Simulation summary

When Ta3Ni4 (I4/mmm, #139) is calculated with PET-OMat-S (machine-learned potential), the volume is 14.0 Å³/atom.
When dimorphite (tetraarsenic trisulfide) (+1% biaxial strain in the (001) plane) is calculated with HSE06+D3, the volume is 29.1 Å³/atom. In experiments on unstrained As4S3 (Pnma), the volume is 26.08 Å³/atom (diffraction).
We ran PBEsol on Y2Ga4ScAlN8 (Amm2, #38) and found that its median energy of the optical transitions is 5.787 eV.
When Ba4W2SO7 (C2/m, #12) is calculated with HSE06, the formation energy is -2.17 eV/atom.
We ran rVV10 on BiTeS (C2/m) (remark: doubtful: it includes the strain energy of another functional's geometry) and found that its formation energy is -0.28 eV/atom.
We ran EV93 on Sn2Si2SbPAs2 (C2, #5) and found that its calculated band gap is 0.00 eV.
We ran MACE-MPA-0 (machine-learned potential) on Mg2BiPO6 (Cmcm) and found that its volume is 12.8 Å³/atom. Experiment gives Mg2BiPO6 (Pnma) a volume of 12.25 Å³/atom (diffraction).
We ran r2SCAN on full-Heusler LuNi2Sn and found that its density is 10.70 g/cm³, its mean distance to the nearest neighbour is 2.746 Å, its lattice constant a is 6.342 Å and its mean distance from the Lu site to its 8 nearest neighbours is 2.746 Å. In the lab, it shows a = 6.345 Å (diffraction).